Li₂BeSiO₄ (lithium beryllium silicate) (Pmn2₁, No. 31) (pH: 7) was studied in a Pourbaix diagram (r2SCAN, with tabulated energies of ions and oxides), where its driving force to decompose in water at pH 7 and 1.23 V equals 0.17 eV per atom, its share of its atoms other than O and H that dissolve or leave as gas at pH 7 and 1.23 V equals 62 % and its volume of the solids with oxygen that it turns into at pH 7 and 1.23 V, over its own equals 0.5.
the calcium nitride Ca₆N (P-3m1, No. 164) was studied in r2SCAN+rVV10, where its net magnetic moment equals 0.04 μB per atom.